Q: What does r2SCAN give for Sc3TiC2 (P63/mmc)?
A: The computed band gap is 0.00 eV.

Q: What does r2SCAN give for BaLaYSiO3N2 (Fmmm)?
A: The density is 6.10 g/cm³ and the cohesive energy is 6.26 eV/atom.

Task: estimate the r2SCAN result for ScMnCo (Cmcm).
Answer: density 5.80 g/cm³, energy above competing phases 19 meV/atom, cohesive energy 4.21 eV/atom and states at Fermi level 0.62 per eV per atom

Task: estimate the r2SCAN result for Zr32O9N27 (P3m1).
Answer: density 6.81 g/cm³, energy above competing phases 62 meV/atom, cohesive energy 7.19 eV/atom and states at Fermi level 0.13 per eV per atom

Q: What does r2SCAN give for the (109) surface of Ta4Co3Au2 (I4/mmm)?
A: The work function is 4.79 eV.

Q: What does HSE06 give for BeAl2O4 (beryllium aluminium oxide) (Pnma)?
A: The computed least direct gap is 8.38 eV, the density is 3.72 g/cm³ and the energy above competing phases is -17 meV/atom.
In experiments on it, the band gap is 9.0 eV (chrysoberyl, single crystal) and the density is 3.75 g/cm³ (chrysoberyl, natural mineral, spread 0.10).

Q: What does r2SCAN give for GdAlO3 (gadolinium orthoaluminate) (P63/mmc)?
A: The magnetic moment is 0.00 μB/atom.

Q: What does r2SCAN give for Pr6Dy9H4O15F11 (Cm)?
A: The bulk modulus is 136 GPa.

Q: What does LDA give for a (021)-oriented surface of La5Sc (Cmcm)?
A: The surface energy is 0.99 J/m2.

Task: estimate the r2SCAN result for CuTi6N3S6 (P-31m).
Answer: magnetic moment 0.00 μB/atom

Task: estimate the r2SCAN+rVV10 result for CsLiPt8Cd2In13 (P4/nmm).
Answer: magnetic moment 0.00 μB/atom

Q: What does r2SCAN+rVV10 give for MgZnO2 (Cmmm)?
A: The volume is 12.2 Å³/atom.

Q: What does r2SCAN give for Li2B3C3 (P63/mcm) (face: (0 0 1))?
A: The share of the equilibrium shape on {0001} is 41 %.

Q: What does HSE06 give for CsMg4Sb2O6F7 (P312)?
A: The computed least direct gap is 5.16 eV.

Q: What does r2SCAN+rVV10 give for Lu3Zr2Bi3 (P63/mcm)?
A: The formation energy is -0.66 eV/atom.

Q: What does r2SCAN give for In2(CN2)3 (R-3c)?
A: The formation energy is -0.04 eV/atom.

Task: estimate the r2SCAN result for SnNbO4 (Cm).
Answer: density 5.76 g/cm³, energy above competing phases 103 meV/atom and cohesive energy 5.81 eV/atom

Q: What does PBEsol give for CsZr4N5 (R-3m)?
A: The bulk modulus is 167 GPa.

Task: estimate the DD-RSH-CAM with spin-orbit coupling result for BaHfN2 (Pna21).
Answer: computed excess of the least direct gap over the band gap by DD-RSH-CAM 0.00 eV

Task: estimate the a hybrid's calculation of manganese's light (HSE06 ΔSCF on r2SCAN+U's structure, scaled to measurement) result for calciborite (CaB2O4) (Pccn) (ion: Mn2+).
Answer: energy of Mn²⁺'s emission 2.35 eV

Q: What does r2SCAN+U give for Rb5LiPu6Cl36 (R3) (remark: the magnetic order is undecided)?
A: The largest atomic moment is 3.29 μB, the magnetisation is 0.00 T and the lead of parallel spins over the best other order is -1 meV per magnetic atom.

Q: What does r2SCAN give for La2PdGa (Amm2)?
A: The density is 7.02 g/cm³, the energy above competing phases is 61 meV/atom, the cohesive energy is 4.41 eV/atom and the states at Fermi level is 1.20 per eV per atom.

Task: estimate the r2SCAN result for TlY2BiO7 (C2).
Answer: magnetic moment 0.00 μB/atom

Q: What does r2SCAN give for a (110)-oriented surface of cubic perovskite RbPaO3?
A: The surface energy is 1.04 J/m2.

Task: estimate the HSE06 result for BiHgO2Cl (C2/m).
Answer: computed least direct gap 3.41 eV

Task: estimate the revTPSS result for TcIrAl3 (I4mm).
Answer: volume 13.8 Å³/atom

Q: What does r2SCAN give for Gd3MgHO5 (Cmc21)?
A: The density is 6.73 g/cm³, the energy above competing phases is 96 meV/atom and the cohesive energy is 6.11 eV/atom.

Q: What does r2SCAN give for a (110)-oriented surface of ScTi2N3 (P4/nmm)?
A: The work function is 2.57 eV.

Q: What does r2SCAN+rVV10 give for CuInSe2 (copper indium selenide) (P4/m)?
A: The formation energy is -0.44 eV/atom.
Experiment gives CuInSe2 (I-42d) a formation enthalpy of -200 kJ/mol.

Task: estimate the r2SCAN result for a (112)-oriented surface of Nb5Si3 (pentaniobium trisilicide) (I4/mcm).
Answer: work function 3.66 eV

Task: estimate the r2SCAN result for Ru2O2F5 (P-1).
Answer: shear modulus 25 GPa and Young's modulus 56 GPa

Q: What does r2SCAN+rVV10 give for a (02-21)-oriented surface of Ir2Te3Se3 (R-3)?
A: The work function is 5.05 eV.